Simulation summary

According to HSE06 with PBEsol spin-orbit shift, WSe2, doped with 10^19.8 cm⁻³ Nb, grown at 600 °C with anion share 0.1 has an E_A − E_V of 0.139 eV.
At the VASP (PBEsol with hybrid band edges) level, SnSe, doped with 10^18.85 cm⁻³ Na, grown at 300 °C with anion share 1 (remark: in holes, at the solubility limit) shows a log₁₀(doping limit/cm⁻³) of 19.42.
At the vdW-DF3-opt2 level, YGaI [No. 164] shows a magnetic moment per atom of 0.00 μB/atom.
At the r2SCAN+rVV10, with faces that a learned potential relaxed and DFT didn't level, Ca2PI [No. 166] shows an E_form of a 5 nm particle from MLFF-relaxed slabs not re-relaxed in DFT of -1.515 eV atom⁻¹.
At the DFT (r2SCAN) level, beta-Be3N2 shows a cell volume per atom of 6.8 Å^3/atom. In experiments on Be3N2 (Ia-3), the volume is 6.75 Å³/atom (diffraction).
At the r2SCAN+D4 level, YGeCl5 [P21/m] shows a computed difference between the minimum direct gap and the fundamental band gap of the freestanding monolayer of 0.05 eV, an ionisation energy of a free-standing layer of 6.67 eV, a vacuum level difference across the freestanding monolayer of 0.00 eV, a computed ΔE_g (free-standing 1L − bulk) of 0.26 eV and a total magnetic moment per area of an isolated single layer of 0 μB per nm².
According to DFT (r2SCAN), LiMgAlF6 [No. 149] has a cell volume per atom of 10.4 Å^3/atom.
At the DFT (PBE) level, the CH2-bridged dimer HO–Si(NH)(O)–CH2–Si–SH subjected to +0.5% strain shows a ΔE(strain + steric) of 1.46 eV per dimer and an ionisation energy of 4.55 eV.